First-principles data

cubic barium zirconium oxide (space group Pm-3m, No. 221) by DFT (PBEsol) → theoretical Eg (direct) 3.350 eV [measured: smallest direct gap 4.86 eV (cubic perovskite, UV-visible transmittance)]
tetragonal Zr2NS (space group P4/mmm, No. 123) by PBE+SOC → theoretical bandgap 0.00 eV
trigonal TaSnSi (space group P3212, No. 153) by DFT (PBEsol) → ΔEf -0.15 eV per atom
Ti3Ta2Pt4Cu (space group P4mm) by RPBE (remark: doubtful: it includes the strain energy of another functional's geometry) → ΔEf -0.56 eV per atom
cubic tritin tetranitride (Sn3N4) (space group I-43d, No. 220) by RPBE (remark: doubtful: it includes the strain energy of another functional's geometry) → ΔEf 0.48 eV per atom
orthorhombic PtNiGeSi (space group Pmn21, No. 31), +1.5% uniaxial strain along [010] by MACE-MPA-0 (machine-learned potential) → V/N 14.6 Å³/atom
WSSe, sheet, -0.75% uniaxial strain along a shortest lattice vector by PET-OMat-S (machine-learned potential) → strain energy Es 0.627 meV per atom, 2D uniaxial stress σ (positive in tension) -0.898 N/m
trigonal MgCd3Sn2O6 (space group P3m1, No. 156), on the lattice of MgCd3Zn2O6 by WC → mean density of states in a window of roughly ±0.4 eV centred on EF 0.158 states/eV per atom
hexagonal Mn2CoNiGe2 (space group P-6m2, No. 187), -0.5% biaxial strain in the (0001) plane by DFT (PBEsol) → mean density of states in a window of roughly ±0.2 eV centred on EF 0.778 states/eV per atom, spin polarization near EF -17.26 %, maximum local spin moment 2.443 Bohr magnetons, strain energy Es 0.984 meV per atom, mean in-plane stress σ∥ (positive = tensile) -2.194 GPa
rhombohedral GeSb2Se2Te2 (space group R3m, No. 160) by PW91 → ΔEf -0.04 eV per atom
orthorhombic CdZnSn4O10 (space group Amm2, No. 38), +2% biaxial strain in the (010) plane, other dimensions held by DFT (r2SCAN) → theoretical Eg (direct) 1.319 eV
6H-carborundum, started as P63mc (form 2) by DFT (LDA) → total energy with respect to the P63mc structure (form 1) -0.30 meV per atom